| crystal | symmetry | case | method | remark | result | lab value |
|---|---|---|---|---|---|---|
| RbK4CuAs2 | R-3m | - | DFT-r2SCAN | doubtful | m$_{h}$* (harmonic average over directions) 1.133 mₑ | - |
| CoNiAl$_{2}$ | Fm$\bar{3}$m, No. 225 | - | EAM (force field) | - | bulk modulus B$_{0}$ 117 GPa | - |
| Zr4VC4 | I4/m | - | DFT-PBEsol | - | transverse elastic wave velocity in the polycrystal 4.564 km/s; elastic-constant Debye temperature T$_{D}$ 635.6 K | - |
| Cu$_{6}$Ge | R$\bar{3}$m, No. 166 | - | SevenNet-0 (machine-learned potential) | - | mean atomic volume 12.4 Å3/atom | - |
| W2GeSi3 | Cm | - | DFT (LDA) | - | electronic DOS in a window of about ±0.2 eV centered on the Fermi energy 0.116 states/eV per atom | - |
| LaAu6Si2 | P4/mmm | +1.6% biaxial strain in the (001) plane, other dimensions held | DFT-r2SCAN | - | average nearest-neighbor distance 2.691 angstrom; d$_{min}$(La–first shell) 3.279 angstrom; maximum distance from La to its first-shell neighbors 3.420 angstrom | - |
| RhCo6Pt | P-6m2 | - | DFT-HSE06 | - | electronic DOS in a window of about ±0.2 eV centered on the Fermi energy 0.286 states/eV per atom; spin polarization near E$_{F}$ -26.06 %; maximum site-projected spin moment 2.248 Bohr magnetons | - |
| TiVSi | P4/nmm, No. 129 | - | r2SCAN+rVV10 | doubtful: it includes the strain energy of another functional's geometry | formation energy from the elements -0.73 eV/atom | - |
| BaSr$_{3}$Sc$_{2}$O$_{6}$ | C2, No. 5 | - | DFT-PBEsol | doubtful: the result may have an error that comes from the set-up or the analysis | average nearest-neighbor distance at the 6-coordinate Sc site 2.366 angstrom | - |
| indium sulfide (In$_{2}$S$_{3}$) | R$\bar{3}$c, No. 167 | ε = +1.5% along [0001], all other strain components zero | DFT-HSE06 | - | calculated E$_{gap}$ 1.35 eV | unstrained In2S3 (I41/amd): band gap 2.1 eV |
| BaSrIr2Rh4In8 | P2/m | - | DFT-r2SCAN | - | electronic DOS in a window of about ±0.4 eV centered on the Fermi energy 0.506 states/eV per atom | - |
| NiInSn | R3m, No. 160 | - | RPA@r2SCAN | - | formation energy from the elements 0.08 eV/atom | - |
| thiourea (CH$_{4}$N$_{2}$S) | P2$_{1}$/c, No. 14 | at 2 gigapascals | rVV10 | - | mean atomic volume 10.5 Å3/atom | CH4N2S (P21/c) at ambient pressure: volume 11.88 Å³/atom (diffraction) |
| SrGa2O4 | Pnma | on the lattice of CaGa2O4 | MN12-SX | - | calculated smallest direct gap 5.556 eV | - |
| Y$_{5}$Ga$_{3}$N$_{8}$ | C222, No. 21 | - | DFT-r2SCAN | - | m$_{h}$* (harmonic average over directions) 0.462 mₑ; median optical excitation energy 5.569 eV | - |
| Y$_{2}$ScAlN$_{4}$ | C2/m, No. 12 | - | DFT-PBEsol | without LO-TO splitting | maximum zone-center phonon frequency (no LO-TO splitting) 613 cm^-1 | - |
| BaCrO4 | I41/a | - | LAK | - | CBM effective mass 3.66 mₑ | - |
| MnFe8Pd3 | Pmmm | - | DFT-HSE06 | - | electronic DOS in a window of about ±0.4 eV centered on the Fermi energy 0.352 states/eV per atom; spin polarization near E$_{F}$ -31.52 %; maximum site-projected spin moment 4.212 Bohr magnetons | - |
| Ti$_{2}$ZrMoS$_{8}$ | P2/m, No. 10 | ε = -2.25% along [100], all other strain components zero | r2SCAN+rVV10 | - | calculated E$_{gap}$ 0.00 eV | - |
| Fe3In | P63/mmc | spins parallel | rMS-RPBEl | - | electronic DOS in a window of about ±0.2 eV centered on the Fermi energy 0.590 states/eV per atom; spin polarization near E$_{F}$ -21.02 %; maximum site-projected spin moment 2.536 Bohr magnetons | - |
| Hf$_{4}$NbCrN$_{6}$ | Amm2, No. 38 | - | DFT-r2SCAN | doubtful: two programs disagree under PBEsol | mean atomic volume 11.3 Å3/atom | - |
| Zr2CN | C2/m | on the lattice of Ti2CN | DFT (LDA) | - | calculated E$_{gap}$ 0.00 eV | - |
| C$_{12}$H$_{8}$N$_{2}$Se$_{4}$ | P$\bar{1}$, No. 2 | - | r2SCAN+D3(BJ)-ATM | - | m$_{h}$* (harmonic average over directions) 1.846 mₑ | - |
| chlorogermane (GeH$_{3}$Cl) | Cmc2$_{1}$, No. 36 | - | HSE06+BSE | - | E$_{B}$ of the lowest-lying direct exciton 1.614 eV; excitation energy of the lowest-lying bright excitonic state 4.661 eV; refractive index n at 589 nm with electron-hole interaction 1.831 | - |